Computed values

Pt3Au in No. 65
functional: EAM (force field)
volume: 15.5 Å³ per atom

moganite (silicon(IV) oxide), -0.8% biaxial strain in the (010) plane
functional: non-SCC DFTB (tight binding)
volume: 12.3 Å³ per atom
experimental value: unstrained SiO2 (C2/c): volume 12.67 Å³/atom (298 K, diffraction)

Co3PtAl4 in Pmmm
functional: SevenNet-0 (machine-learned potential)
remark: doubtful: it relaxed to a cell whose proportions differ from the given one's by over 8%
energy of formation: -0.72 eV per atom

CuCd2InS4 in Cm
functional: HSE
calculated band gap: 1.13 eV

SrBiFeZrO6 in No. 146
functional: PET-OMat-S (machine-learned potential)
remark: not the ground state
lowest optical phonon at the zone centre (negative if imaginary): 95.68 cm⁻¹

Cd2Hg3S5 in No. 160
functional: HSE
calculated band gap: 0.93 eV

Rb4OsO4 in No. 12
functional: GGA-PBEsol
volume: 21.1 Å³ per atom

strontium zirconium trioxide in No. 63
functional: PET-OMAD-S (machine-learned potential)
volume: 13.7 Å³ per atom
experimental value: SrZrO3 (Pnma): volume 13.79 Å³/atom (diffraction)

Zn5HgSe6 in No. 1
functional: GGA-PBEsol
volume: 21.0 Å³ per atom

4Hc-tantalum(IV) selenide, +6.75% shear strain between [11-20] and [0001]
functional: HSE06+D3(BJ)
density of states within about 0.4 eV of the Fermi level: 0.512 states/eV per atom

Cs2Sr2STe2 in No. 12
functional: WC
remark: doubtful: it includes the strain energy of another functional's geometry
energy of formation: -1.55 eV per atom

MgZnGa in No. 194
functional: r²SCAN
density of states within about 0.2 eV of the Fermi level: 0.296 states/eV per atom

MgHg3S4 in No. 12
functional: HSE
calculated smallest direct gap: 1.778 eV

Au2In4Pb in No. 107
functional: LDA
density of states within about 0.2 eV of the Fermi level: 0.452 states/eV per atom

SnB2O3F2 in No. 157
functional: GGA-PBEsol
mean electron mass: 1.10 electron masses

Y2AuCu in No. 225
functional: GGA-PBEsol
density of states within about 0.2 eV of the Fermi level: 0.559 states/eV per atom
mean Fermi velocity: 4.393 10⁵ m/s
shear modulus (Hill average): 35.84 GPa
Young's modulus (Hill average): 94.74 GPa
elastic constant C11: 130.7 GPa
elastic constant C12: 67.51 GPa